First-principles data

[r2SCAN] EuI2 (space group Pbca): largest spin moment on one atom = 6.612 μB
[HLE16] thortveitite-type cobalt(II) pyroarsenate: largest spin moment on one atom = 2.614 μB
[PBEsol] magnesium dicarbide (MgC2) (space group P42/mnm, #136), substitutional Nb impurity at the Mg site, substitution level 1/16 (remark: doubtful: the result may have an error that comes from the set-up or the analysis): largest spin moment on one atom = 0.431 μB
[vdW-DF2] double perovskite LiLa2RuO6 (remark: not the ground state): largest spin moment on one atom = 1.911 μB; vs experimental value: ordered moment = 2.2 μB (powder, for Ru, neutron diffraction)
[r2SCAN+rVV10] yttrium nickelate (YNiO3) (space group Pnma, #62), (100) face, d_slab = 5.5 Å: largest spin moment on one atom = 0.825 μB
[DSH] SrCa2Te3 (space group P-3m1), P substituting for Te (next to 6 Ca), 8.33% P (remark: doubtful: differences from other cells or methods may come from unequal k-meshes, smearings or other settings): largest spin moment on one atom = 0.269 μB
[PBEsol] Rb3MoSe4 (space group I-43m, #217): largest spin moment on one atom = 0.609 μB
[HISS] NiPtO3 (space group R-3, #148) (remark: not the ground state): largest spin moment on one atom = 1.754 μB
[B1WC] Na2MnSnSe4 (space group P-4), neutral Cu interstitial, 32-atom cell: largest spin moment on one atom = 4.382 μB
[HSE06] MgHOF (space group Pnma, #62), substitutional P impurity at the O site, substitution level 1/8 (remark: doubtful: two programs disagree under PBEsol): largest spin moment on one atom = 0.378 μB
[HSE06] Ni2PbPtO6 (space group R3, #146): largest spin moment on one atom = 1.689 μB
[r2SCAN+rVV10] α-elemental tin, Co on a lattice site, substitution level 1/32: largest spin moment on one atom = 1.872 μB
[r2SCAN] Pb2HfRuO6 (space group I4/m, #87), (100) face, d_slab = 8.5 Å: largest spin moment on one atom = 1.229 μB
[PBEsol] Ag2ZnCl4 (space group I-4, #82), substitutional Se impurity at the Cl site, Se doping level: 12.5% (remark: doubtful: the cells may differ in a second way, such as a distortion that only some of them made, so their differences needn't come from the stated change): largest spin moment on one atom = 0.351 μB
[PBEsol] Li14Mn2O9 (space group P-3, #147): largest spin moment on one atom = 3.784 μB
[SCAN] ilmenite-type sodium manganese trichloride: largest spin moment on one atom = 4.520 μB